DFT results

compound  space group  method  result  lab value
double perovskite Ba2NiWO6  -  r²SCAN0  length of lattice vector a 8.040 Å  a = 8.064 Å (diffraction)
trirutile-type NiTa2O6  -  vdW-DF2  length of lattice vector a 4.843 Å; length of lattice vector c 9.325 Å  a = 4.7, c = 9.1 Å (trirutile)
Zr2Ag  I4/mmm, #139  PBE0  length of lattice vector a 3.268 Å; length of lattice vector c 12.029 Å  a = 3.246, c = 12.004 Å (X-ray powder diffraction)
Y3Al5O12 garnet  -  BEEF-vdW  length of lattice vector a 12.135 Å  a = 12.002 Å (garnet)
Na2In2SiS6  Cc  vdW-DF-cx  length of lattice vector a 12.028 Å; b-axis length 7.838 Å; length of lattice vector c 12.189 Å; lattice angle β 108.36 deg  -
cubic SiP2  -  SCAN  length of lattice vector a 5.708 Å  a = 5.691 Å (diffraction)
Cs2HgSn3S8  P212121, #19  rev-vdW-DF2  length of lattice vector a 7.694 Å; b-axis length 12.186 Å; length of lattice vector c 18.071 Å  a = 7.667, b = 12.341, c = 17.901 Å (293 K, diffraction, on the paper's own axes)
Hg3AsS4Cl  P63mc, #186  SCAN  length of lattice vector a 7.472 Å; length of lattice vector c 9.236 Å  a = 7.451, c = 9.003 Å (hexagonal)
AlB2-type NbB2  -  DFT-PBE  length of lattice vector a 3.110 Å; length of lattice vector c 3.325 Å  a = 3.107, c = 3.282 Å (C32)
pyrochlore AgSbO3  -  rVV10  length of lattice vector a 10.462 Å  a = 10.23 Å (cubic)
monoclinic ZnWO4  -  PBE0  length of lattice vector a 4.695 Å; b-axis length 5.747 Å; length of lattice vector c 4.908 Å; lattice angle β 90.80 deg  a = 4.689 Å (single crystal, 293 K, single-crystal X-ray diffraction, on the paper's own axes)
orthorhombic Ta3N5  -  BEEF-vdW  length of lattice vector a 3.897 Å; b-axis length 10.323 Å; length of lattice vector c 10.362 Å  a = 3.886, b = 10.212, c = 10.262 Å (diffraction, on the paper's own axes)